WHfO4 (Cmmm, no. 65) was studied in WC, where its calculated electronic band gap equals 0.0 eV. ordered Sn0.5Ge1.5SiN4 (Pm, no. 6) was studied in HSE, where its calculated min. direct gap equals 3.476 eV. CdSnP2 chalcopyrite was studied in PET-OMat-S (machine-learned potential), where its atomic volume equals 26 A^3/atom. Mn2Fe3 (Fmmm, no. 69) (+2.4% uniaxial deformation along [010], cell otherwise fixed) was studied in PET-OMat-S (machine-learned potential), where its total energy per atom referenced to zero strain equals 5.403 meV per atom and its tension-positive uniaxial stress equals 6.269 GPa. GeBi2Te4 (R-3m) (+2% biaxial strain in the (0001) plane) was studied in rev-vdW-DF2, where its hole conductivity effective mass (directional harmonic mean) equals 0.087 m₀. Be3MgS3Se (R3m, no. 160) was studied in PET-OMat-S (machine-learned potential), where its formation energy from the elements equals -1.0 eV/atom. PtSn4 (Ccce) (-3.6% biaxial strain in the (001) plane) was studied in DFT-LDA, where its atomic volume equals 22 A^3/atom. Experimentally, unstrained PtSn4 (Ccce) has a volume of 23.39 Å³/atom (diffraction). rock-salt SnTe (Fm-3m) was studied in SCAN, where its atomic volume equals 32 A^3/atom. When it is measured, the volume is 31.55 Å³/atom (diffraction). Within AM05+SOC, CSn5 (P3m1, no. 156) is found to have a density of states N(E) averaged over approximately EF ± 0.2 eV of 0.286 states/eV per atom. LaRuSi (P4/nmm, no. 129) (-4.5% equibiaxial strain in (001), other strain components zero) was studied in GGA-PBEsol (remark: without LO-TO splitting), where its maximum zone-center phonon frequency (no LO-TO splitting) equals 396 1/cm. Within DFT-LDA, Li2AuAgSn2 (P-6m2, no. 187) ((0001) plane strained biaxially by -2%) is found to have a cell length a of 4.540 Å, a lattice parameter c of 5.985 Å, a density ρ of 8.644 g/cc, a mean nearest-neighbour distance of 2.741 Å, a minimum first-shell coordination distance d_min of Sn of 2.621 Å and a maximum first-shell bond length around tin of 3.021 Å. WVS4 (P-6m2, no. 187) was studied in LDA (VWN), where its density of states N(E) averaged over approximately EF ± 0.2 eV equals 0.501 states/eV per atom, its spin polarization near the Fermi level equals -10.44 % and its highest spin moment of any atom equals 0.226 μ_B.